DFT results

r2SCAN predicts that Y2ScZn6 in P6/mmm has a volume per atom of 19.0 Å³/atom.
r2SCAN+rVV10 gives AuCs8Cl3 in C2/m, No. 12 a volume per atom of 63.1 Å³/atom.
r2SCAN predicts that Pu2ThC2 in R-3m, No. 166 has a volume per atom of 21.8 Å³/atom.
r2SCAN predicts that SnIrY in P-62m, No. 189 has a volume per atom of 21.1 Å³/atom.
r2SCAN+rVV10 gives Ba5Na2Br12 in C2/m, No. 12 a volume per atom of 37.2 Å³/atom.
r2SCAN+rVV10 gives Sn4Sb3 in R-3m, No. 166 a volume per atom of 29.0 Å³/atom.
r2SCAN gives IrLa5Ge2 in Pbam, No. 55 a volume per atom of 29.4 Å³/atom.
r2SCAN+U gives Mn4Ni2Zn3O12 in C2/c, No. 15 a volume per atom of 10.3 Å³/atom.
r2SCAN predicts that Ca2ScInO5 in Cmc21 has a volume per atom of 13.5 Å³/atom.
r2SCAN+rVV10 gives Y5Sb4S in Immm, No. 71 a volume per atom of 27.9 Å³/atom.
r2SCAN gives NpC in R-3m a volume per atom of 16.0 Å³/atom.
Experiment gives C12H7NO3 (P-1) a volume of 10.20 Å³/atom (293 K, diffraction). r2SCAN+rVV10 gives C12H7NO3 in P-1, No. 2 a volume per atom of 9.5 Å³/atom.
r2SCAN+rVV10 predicts that CaPuCl6 in R-3 has a volume per atom of 28.0 Å³/atom.
r2SCAN predicts that Ru6Ta5Sc in Cmmm, No. 65 has a volume per atom of 15.8 Å³/atom.
r2SCAN predicts that AlZnPdRu in F-43m, No. 216 has a volume per atom of 13.5 Å³/atom.
r2SCAN+U predicts that AuMnO3 in P21/m, No. 11 has a volume per atom of 13.0 Å³/atom.